Calculated properties

rhombohedral NiPdGe2Si2 in R-3m by SevenNet-0 (machine-learned potential) (remark: doubtful: it relaxed to a cell whose proportions differ from the given one's by over 8%) → V/N 15.7 Å3/atom
trigonal sulfur in P3221, uniaxial strain ∥ [0001]: +1.5% by rVV10 (remark: doubtful: it relaxed to a cell whose proportions differ from the given one's by over 8%) → V/N 24.1 Å3/atom [experiment: unstrained S (Fddd): volume = 25.76 Å³/atom (298 K, diffraction)]
monoclinic CuSbS in C2/m, 3 GPa by AM05 → V/N 19.1 Å3/atom
monoclinic GaRbBr3 in C2/m by PBEsol → V/N 36.0 Å3/atom